Computed values

Compound  Space group  Method  Volume [Å³/atom]  observed
orthorhombic ZrCoSn  No. 62  r2SCAN meta-GGA  17.8  ZrCoSn (P-62m): volume = 17.48 Å³/atom (diffraction)